| formula | space group | case | method | remark | result | lab value |
|---|---|---|---|---|---|---|
| W5Ru3 | No. 123 | - | r²SCAN+SOC | doubtful: it includes the strain energy of another functional's geometry | energy of formation 0.30 eV/atom | - |
| CsLiZnO2 | No. 156 | - | PBEsol | - | energy of formation -1.46 eV/atom | - |
| GaAl4PN4 | No. 1 | - | r2SCAN | - | mean electronic relative permittivity 5.508; long-wavelength refractive index (mean over directions) 2.347 | - |
| ReIr3 | No. 194 | - | PET-OMat-S (machine-learned potential) | - | lowest optical phonon at the zone centre (negative if imaginary) 75.29 cm⁻¹ | - |
| Cs3H2F | No. 71 | at 1.5 GPa | HSE06 | - | lowest optical phonon at the zone centre (negative if imaginary) 43.63 cm⁻¹ | - |
| MgCd2S2Se | I-4m2 | - | PBEsol | - | volume 25.1 Å³/atom | - |
| KRhSe2 | No. 166 | - | DD-RSH-CAM | - | calculated smallest direct gap 2.032 eV | - |
| KNbO3 | No. 99 | -4.5% uniaxial strain along [001] | HSE06 | doubtful: two programs disagree under PBEsol; without LO-TO splitting | top optical phonon 500 cm-1 | unstrained KNbO3 (orthorhombic perovskite, Amm2): highest zone-centre phonon = 600 cm⁻¹ (ceramic, 300 K, Raman) |
| cubic Sr2Si | - | - | PET-OMAD-S (machine-learned potential) | without LO-TO splitting | top optical phonon 183 cm-1 | - |
| Cd2Hg2S3Te | No. 6 | - | Stillinger-Weber (force field) | - | bulk modulus 58 GPa | - |
| LaRh2PdB | No. 123 | - | HSE06 | - | volume 15.6 Å³/atom | - |
| AlS | No. 58 | - | HSE06 | - | calculated smallest direct gap 2.710 eV | - |